With GGA-PBE, we obtain for SnSi3C2Ge2 (#156) a lattice constant a of 3.648 Å, a lattice constant c of 12.10 Å, a density of 4.433 g/cm³ and a mean distance to the nearest neighbour of 2.099 Å.
With PBE+U, we obtain for CrTiO3F2 (#63) a lattice constant a of 3.136 Å, a lattice constant b of 10.41 Å and a lattice constant c of 11.96 Å.
Calculations on NbMn2ScO6 (#146) with PBE+U yield a lattice constant a of 5.388 Å and a lattice constant c of 14.38 Å. Measurements on it find a = 5.326, c = 14.179 Å (synchrotron powder X-ray diffraction at room temperature).
With GGA-PBEsol, we obtain for MnMoN2 (P-6m2) (at 9 GPa) a lattice constant a of 2.791 Å, a lattice constant c of 10.42 Å, a density of 8.449 g/cm³, a mean distance to the nearest neighbour of 2.049 Å, a shortest distance from N to its first shell of neighbours of 2.019 Å and a longest distance from N to its first shell of neighbours of 2.120 Å.